First-principles data

## rhombohedral lithium niobate [R3c]
PBEsol results
remark: without LO-TO splitting
highest-frequency Γ mode without LO–TO splitting: 877 1/cm
measured: LiNbO3 (R-3): highest zone-centre phonon = 738 cm⁻¹ (powder, Raman scattering)